DFT results

crystal & space group & case & theory & remark & result & lab value \\
\hline
Ge$_2$Si$_3$ & P$\bar{1}$, No. 2 & In dopant on a Ge site (In$_\text{Ge}$) (next to 2 Ge and 2 Si), site fraction 1/16 & DFT (PBEsol) & doubtful: it includes the strain energy of another functional's geometry & energy of substitution 0.81 eV & - \\
Si$_5$C & I$\bar{4}$m2, No. 119 & (100) surface plane, 7.1 Å film with H-terminated surfaces & r2SCAN meta-GGA & - & VBM depth below vacuum 4.21 eV & - \\
Rb3KSe2Br12 & P-4m2 & - & PBEsol+D3(BJ) & doubtful: it includes the strain energy of another functional's geometry & K$_2$SeBr$_6$–Rb$_2$SeBr$_6$ mixing energy (Fm$\bar{3}$m endmembers as reference) 0.078 meV per atom & - \\
NiPtSi & F$\bar{4}$3m, No. 216 & (110) surface plane, film 9.7 angstroms in thickness & DFT-LDA & - & density of states within about 0.2 eV of the Fermi energy 0.426 states/eV per atom & - \\
Li & Fm-3m & (110) surface, 6.1 Å film & DFT (PBEsol) & - & WF 3.05 eV & Li (Im-3m): work function 2.93 eV \\
HfSSe & - & sheet, under +2.4% of biaxial strain in its plane & DFT (PBE) & doubtful & VBM depth below vacuum 6.04 eV & - \\
WTaSe$_4$ & - & free-standing 2D crystal & vdW-DF & - & WF 5.46 eV & - \\
InSc$_2$Y$_2$N$_5$ & I4/mmm, No. 139 & - & DFT (PBE) & - & c$_{13}$ 93.49 GPa; c$_{33}$ 302.0 GPa; c$_{44}$ 121.6 GPa; polycrystalline Poisson's ratio ν (Hill average) 0.213; polycrystalline longitudinal sound velocity 7.533 km s⁻¹; polycrystalline shear wave velocity 4.551 km s⁻¹ & - \\
SnGe$_2$SiO$_8$ & C2, No. 5 & - & DFT (PBEsol) & doubtful: the cell and its end members may not have kept one structure & Ge$_3$SiO$_8$–Sn$_3$SiO$_8$ mixing energy (C2 endmembers as reference) 45.68 meV per atom & - \\
2H-WSe$_2$ & - & neutral O interstitial (O$_\text{i}$), 24-atom supercell, W-rich conditions & r2SCAN meta-GGA & doubtful: it includes the strain energy of another functional's geometry & formation energy E$_f$ 0.02 eV & - \\
Al$_5$GaP$_6$ & Pm, No. 6 & - & r2SCAN meta-GGA & - & calculated largest gap near E$_F$ 1.919 eV; calculated HOMO-LUMO gap 1.919 eV & - \\
NiSi & - & (001)-oriented film, ≈11 Å thick, Si → Al substitution at the outermost Si sites & DFT-LDA & - & density of states within about 0.2 eV of the Fermi energy 0.340 states/eV per atom & - \\
TiMo3N4 & P-3m1 & B substituting for N (next to 3 Mo and 3 Ti), under +2% of biaxial strain in the (0001) plane, 25% B & LAK & - & density of states within about 0.4 eV of the Fermi energy 0.399 states/eV per atom & - \\
FeB-type YNi & Pnma & (010) surface, 8.1 Å film & revPBE & - & density of states within about 0.2 eV of the Fermi energy 0.745 states/eV per atom & - \\
SnGeSeTe & R3m, No. 160 & - & DFT-LDA & doubtful: the gap is so narrow that the bands may be inverted & directionally averaged hole effective mass (harmonic mean) 0.179 m_0 & - \\
MoAl5 & P-1 & Cd substituting for Al (next to 9 Al and 3 Mo), 1 in 30 & r2SCAN+D3(BJ)-ATM & doubtful: it includes the strain energy of another functional's geometry & energy of substitution 1.06 eV & - \\
wurtzite GaN & - & B dopant on a Ga site (B$_\text{Ga}$), site fraction 1/18 & DFT-LDA & - & calculated largest gap near E$_F$ 2.013 eV; calculated HOMO-LUMO gap 2.013 eV & undoped GaN (2H, P63mc): band gap 3.39 eV (300 K) \\
Bi$_2$Te$_3$ & R$\bar{3}$m, No. 166 & free-standing 2D crystal, 3 monolayers & PET-OMAD-S+D3(BJ) (machine-learned potential) & - & cleaving energy 0.72 J/m² & - \\
MoTiC & I$\bar{4}$m2, No. 119 & (100) surface plane, film 6.3 angstroms in thickness & DFT (PBEsol) & - & WF 4.05 eV & - \\
Co$_2$BaAs$_2$ & I4/mmm, No. 139 & (101) surface plane, film 7.3 angstroms in thickness & r2SCAN+rVV10 & doubtful & WF 3.66 eV & - \\
cubic GaP & - & - & GLLB-SC & - & calculated E$_g$ 2.52 eV & band gap 2.24 eV (sphalerite, 298 K) \\
CoFeMo$_3$CrB$_4$ & Pm, No. 6 & - & DFT (PBEsol) & - & total magnetic moment per atom 0.21 μ_B/atom & - \\
Si$_2$SnGe & Pmm2, No. 25 & Sb dopant on a Si site (Sb$_\text{Si}$) (next to 4 Sn), site fraction 1/12 & DFT (PBEsol) & doubtful & energy of substitution 0.41 eV & - \\
Ni$_5$CoFe$_2$ & Pmmm, No. 47 & - & DFT (PBEsol) & - & unit-cell parameter a 3.468 Å; b-axis length 3.529 Å; lattice parameter c 6.930 Å & - \\
CuNi$_2$Co$_2$ & R$\bar{3}$m, No. 166 & - & EAM (force field) & - & polycrystalline shear modulus in the Voigt-Reuss-Hill approximation 71.42 GPa; Hill-averaged Young's modulus 187.2 GPa; c$_{11}$ 289.5 GPa; c$_{12}$ 117.9 GPa; c$_{13}$ 91.03 GPa; c$_{33}$ 304.5 GPa & - \\
MoWS$_3$Se & Cm, No. 8 & - & PBE+D3(BJ) & - & average layer-to-layer distance 6.121 Å & - \\
Au2S3I & R-3m & - & DFT (PBEsol) & - & unit-cell parameter a 7.479 Å; lattice parameter c 17.48 Å & - \\
diamond-cubic Ge & Fd-3m & - & DFT (PBEsol) & - & density of states within about 0.4 eV of the Fermi energy 0.039 states/eV per atom; polycrystalline shear modulus in the Voigt-Reuss-Hill approximation 47.08 GPa; Hill-averaged Young's modulus 114.8 GPa; c$_{11}$ 114.7 GPa; c$_{12}$ 44.76 GPa; c$_{44}$ 57.48 GPa & shear modulus 54.8 GPa, Young's modulus 130 GPa, C11 124 GPa (diamond, 298 K, ultrasound), C12 48.23 GPa (single crystal, 298 K), C44 67.7 GPa (diamond, single crystal, 300 K) \\
Cd3SSe2 & Cmc21 & (110) surface, 8.5 Å film & LAK & - & electron affinity χ 4.13 eV & - \\
GeSiN$_2$O & Cm, No. 8 & - & DFT (PBE) & - & formation enthalpy -0.97 eV per atom & - \\
TiZrSe$_3$Te & Pm, No. 6 & free-standing 2D crystal, layer count 1 & PBE+D3(BJ) & doubtful & density of states within about 0.2 eV of the Fermi energy 0.250 states/eV per atom & - \\
InAlB$_{10}$As$_{12}$ & Cm, No. 8 & - & DFT (PBE) & doubtful: it includes the strain energy of another functional's geometry & formation enthalpy 0.11 eV per atom & - \\